Computed values

When Ni3S4 (Fd-3m) is calculated with HSE, the magnetization M is 0.0 μB/atom.
When TbB4 (#127) is calculated with revPBE, the E_form is -0.6 eV/atom.
As measured, KCu3S2 (C2/m) has a = 14.773, b = 3.946, c = 8.182 Å (single crystal, X-ray diffraction, on the paper's own axes). When KCu3S2 (C2/m) is calculated with LAK, the lattice constant a is 14.801 Å, the unit-cell parameter b is 3.965 Å, the lattice constant c is 8.391 Å and the crystallographic angle β is 114.53 °.
When B2 ScAl is calculated with MS2, the E_form is -0.5 eV/atom.
Experimentally, Zr2Ag (I4/mmm) has a = 3.246, c = 12.004 Å (diffraction). We ran RPBE on Zr2Ag (#139) and found that its lattice constant a is 3.286 Å and its lattice constant c is 12.259 Å.
When SiSe2 (phase not stated) is measured, the band gap is 2.4 eV. We ran r²SCANh on orthorhombic SiSe2 and found that its computed bandgap energy is 3.0 eV.
We ran r²SCAN+D3 on 1T-ZrS2 (#164) (remark: the highest of several in any direction) and found that its zone-centre longitudinal optic mode frequency is 351 cm-1.
We ran optB88-vdW on Hg3Se2Br2 (#12) and found that its E_form is -0.3 eV/atom.
In the lab, LiGaS2 (Pna21) shows a = 6.513, b = 7.863, c = 6.218 Å (diffraction, on the paper's own axes). When LiGaS2 (Pna21) is calculated with optB88-vdW, the lattice constant a is 6.568 Å, the unit-cell parameter b is 7.859 Å and the lattice constant c is 6.277 Å.
In experiments on LiBaB9O15 (R-3c), a = 10.964, c = 17.033 Å (293 K, diffraction). When LiBaB9O15 (R-3c) is calculated with r²SCAN, the lattice constant a is 11.041 Å and the lattice constant c is 17.060 Å.
As measured, Si2ON2 (Cmc21) has a shear modulus of 100 GPa (ceramic, extrapolated to zero porosity, MgO additive, ultrasonic phase comparison), a Young's modulus of 230 GPa (ceramic, extrapolated to zero porosity, MgO additive, ultrasonic phase comparison) and a Poisson's ratio of 0.2 (ceramic, hot-pressed). When sinoite (Si2ON2) is calculated with SCAN, the G_iso is 103 GPa, the isotropic Young's modulus is 247 GPa, the isotropic transverse contraction ratio is 0.201, the elastic modulus C11 is 325 GPa, the elastic modulus C12 is 78.5 GPa and the elastic modulus C13 is 52.2 GPa.
In experiments on EuSe (Fm-3m), the C11 is 116 GPa (cubic, 77 K) and the C12 is 12 GPa (cubic, 77 K). When rock-salt EuSe (Fm-3m) is calculated with rev-vdW-DF2, the G_iso is 34.4 GPa, the isotropic Young's modulus is 83.5 GPa, the isotropic transverse contraction ratio is 0.212, the elastic modulus C11 is 132 GPa, the elastic modulus C12 is 6.7 GPa and the elastic modulus C13 is 6.7 GPa.
When CrS (C2/c) is measured, the formation enthalpy is -155.65 kJ/mol (monoclinic, 298 K). We ran B3LYP on CrS (C2/c) and found that its E_form is -1.0 eV/atom.
We ran RPA on Heusler Ru2TiSn (#225) (on the r2SCAN structure) (remark: from hcp Ti and white Sn) and found that its E_form is -0.7 eV/atom.
When CaTe (Fm-3m) is measured, the formation enthalpy is -63 kcal/mol. We ran GGA-PBE on rock-salt CaTe (#225) and found that its E_form is -1.7 eV/atom.
Experimentally, V4O7 (P-1) has a band gap of 0.15 eV. When Magnéli phase V4O7 is calculated with B3LYP, the computed smallest direct gap is 2.32 eV.
We ran HSE on Nd4InSbS9 (P43212) (remark: 4f levels left out) and found that its computed smallest direct gap is 3.13 eV.
We ran rVV10 on Ba3Bi2TeO9 (#165) and found that its computed bandgap energy is 2.0 eV.
Experiment gives FePt3 (Pm-3m) a volume of 14.42 Å³/atom (diffraction). We ran vdW-DF-cx on L12 FePt3 (Pm-3m) and found that its mean atomic volume is 14 Å³ per atom.
Experimentally, BN (F-43m) has a shear modulus of 409 GPa (cubic), a Young's modulus of 850 GPa (cubic, polycrystal, bulk, 100 nm indent depth, nanoindentation), a Poisson's ratio of 0.12 (cubic, polycrystal, 298 K), a C11 of 820 GPa and a C12 of 190 GPa. We ran AM05 on BN (#216) and found that its G_iso is 389 GPa, its isotropic Young's modulus is 874 GPa, its isotropic transverse contraction ratio is 0.121, its elastic modulus C11 is 793 GPa, its elastic modulus C12 is 180 GPa and its elastic modulus C13 is 180 GPa.
When Ta4AlC3 (P63/mmc) is calculated with GGA-PBE, the E_form is -0.6 eV/atom.
When Cu3SbSe3 (#62) (on the r2SCAN structure) is calculated with PBE0, the computed smallest direct gap is 2.16 eV.
We ran vdW-DF-cx on thiospinel ZnCr2S4 and found that its E_form is -0.8 eV/atom.
In experiments on VCl2 (P-3m1), the formation enthalpy is -108 kcal/mol (298 K). When 1T-VCl2 is calculated with MACE-MPA-0 (a learned potential that was trained on PBE), at its own relaxed structure and not DFT's, the E_form is -1.1 eV/atom.